Simulation summary

| crystal | symmetry | method | result | expt. |
|---|---|---|---|---|
| zinc-blende niobium nitride | #216 | DFT (r2SCAN) | D_calc 6.628 g/cm³; mean nearest-neighbor separation 2.057 Å; a-axis length 4.750 Å; shortest Nb nearest-neighbor distance 2.057 Å | NbN (cubic, Fm-3m): density 8.47 g/cm³ (298 K) |
| purple gold (AuAl2) | - | DFT (PBEsol) | D_calc 7.715 g/cm³; mean nearest-neighbor separation 2.598 Å; a-axis length 6.000 Å; avg. NN distance at the Al site (4 neighbors) 2.598 Å | density 7.5 g/cm³ (C1), a = 5.988 Å (4.2 K) |